According to DFT (r2SCAN), tetragonal CaMgAlPN4 [I-4] has a magnetic moment per atom of 0.00 μB per atom.

According to hybrid DFT (HSE06), KSrSb [F-43m] has a calculated electronic band gap of 1.98 eV.

According to DFT (r2SCAN), a neutral N vacancy in Y3Si6N11 [P4bm] (N-rich) has a defect formation energy of 4.93 eV.

At the DFT (r2SCAN) level, tetragonal Sc8InS4 [I4/m] shows a volumetric mass density of 3.72 g/cm³, an energy relative to competing phases of 81 meV per atom, a cohesion energy of 4.92 eV/atom and a D(E_F) of 0.38 per eV per atom.

At the r2SCAN+rVV10 level, monoclinic K3SnBS5 [P21/m] shows a formation energy of -1.02 eV/atom.

According to the study of a defect (r2SCAN+rVV10, against HSE06's band edges, with one trapped carrier's self-interaction removed), Sb on Te's site in Te4O9 [R-3] has a ΔH_f of the defect at E_F = E_VBM + E_g/2 in its most favorable growth limit of 1.69 eV.

According to the study of a defect (r2SCAN, against HSE06's band edges), P on S's site in Cd3Ga2S6 [Fdd2] has a ΔH_f of the defect at E_F = E_VBM + E_g/2 in its most favorable growth limit of 1.45 eV.

According to DFT (r2SCAN), rhombohedral ordered Mg0.5Hg0.5O [R-3m] has a magnetic moment per atom of 0.00 μB per atom.

At the r2SCAN+U level, the (101) surface of monoclinic BaMn3(P2O7)2 [P21/c] shows an E_surf of 0.78 J/m2.

According to r2SCAN+rVV10, the (010) surface of Li3AlP2 [Cmce] has an E_surf of 0.80 J/m2.

At the DFT (r2SCAN) level, the (01-12) surface of Li2Mo3Se4 [R-3] (remark: may be polar) shows an E_surf of 0.58 J/m2.

At the r2SCAN+rVV10 level, LiCuCdSiSe2S2 [C2] shows a volumetric mass density of 4.28 g/cm³, an energy relative to competing phases of 18 meV per atom and a cohesion energy of 3.72 eV/atom.

According to DFT (r2SCAN), the (132) surface of monoclinic Sn9As6OS2 [Cm] (remark: on the Sn5As2S2 side of (132), with the saddle 0.24 eV below the gas) has a kinetic barrier to dissociative adsorption of H2O gas with the r2SCAN meta-GGA of 0.00 eV.

According to hybrid DFT (HSE06), cubic Zn15GeSe16 [I-43m] has a calculated electronic band gap of 1.49 eV.

According to DFT (r2SCAN), the (001) surface of orthorhombic Ni3Ru2Al6 [Immm] (non-spin-polarized) has an E_surf of 2.06 J/m2.

According to r2SCAN+D4, W12Po2Se11S11 [P31m] has a volumetric mass density of 8.73 g/cm³ and an energy relative to competing phases of 44 meV per atom.

According to DFT (r2SCAN), the (10-12) surface of AlB2-type scandium diboride [P6/mmm] has an E_surf of 3.07 J/m2.

At the a Pourbaix diagram (r2SCAN+rVV10, with tabulated energies of ions and oxides) level, cubic lanthanum cerate [Fd-3m] (pH: 7) shows a Pourbaix decomposition energy at pH 7 and 1.23 V of 0.22 eV/atom, a proportion of atoms other than O and H forming aqueous or gaseous species at 1.23 V and pH 7 of 50 % and a volume of O-bearing solid corrosion products normalized to the volume of material consumed (pH 7, 1.23 V) of 0.5.

According to r2SCAN+rVV10, tetragonal Hf5Te2 [I4/mmm] has a formation energy of -0.48 eV/atom.

According to r2SCAN+rVV10, monoclinic CeTe2I2 [C2/m] has a bulk modulus B_0 of 9 GPa.

At the DFT (r2SCAN) level, rhombohedral CsBa3Ir6O19 [R3] shows a formation energy of -1.42 eV/atom.

At the DFT (r2SCAN) level, the (0001) surface of Cu3As [P63/mmc] shows an E_surf of 0.86 J/m2.

At the DFT (PBEsol) level, Zr3Pt10Au2 [P3m1] shows an average volume per atom of 16.1 Å³/atom.

At the RPBE level, the (100) surface of rock-salt zirconium monocarbide (slab: large) shows an adsorption energy of atomic hydrogen at the GGA-RPBE level of -0.47 eV.

According to hybrid DFT (HSE06), rhombohedral BiAlF6 [R-3] has a calculated electronic band gap of 6.92 eV.

At the r2SCAN+rVV10 level, rhombohedral Bi2AuTe5 [R-3m] shows a shear elastic modulus of 19 GPa and a Young's modulus E of 50 GPa.

At the band alignment (HSE06, as a correction to r2SCAN+rVV10) level, the (0001) surface of trigonal LiMgGeS3 [P-31m] (against: water) shows a HSE06 driving force for photocatalytic H₂ evolution at pH 7 of 2.53 eV, an E(O₂/H₂O) − E_V (HSE06, pH 7) of -0.56 eV and a HSE06 limiting driving force for water splitting at pH 7 on the most stable surface of -0.56 eV.

At the DFT (r2SCAN) level, the (101) surface of orthorhombic CaNiAs2 [Cmcm] (non-spin-polarized) shows an E_vac − E_F of 4.18 eV.

According to DFT (r2SCAN), trigonal CeSc2In9(BO3)12 [P312] has a volumetric mass density of 5.11 g/cm³, an energy relative to competing phases of 7 meV per atom and a cohesion energy of 6.03 eV/atom.

At the DFT (r2SCAN) level, tetragonal Hf2Zr4Ru5Pt2 [I4/mmm] shows a formation energy of -0.83 eV/atom.

At the DFT (r2SCAN) level, tetragonal FeCo2Ni2Zn [P4/mmm] shows a bulk modulus B_0 of 183 GPa.

According to DFT (r2SCAN), the (0001) surface of WAlCN [P63mc] (remark: may be polar) has an E_surf of 2.94 J/m2.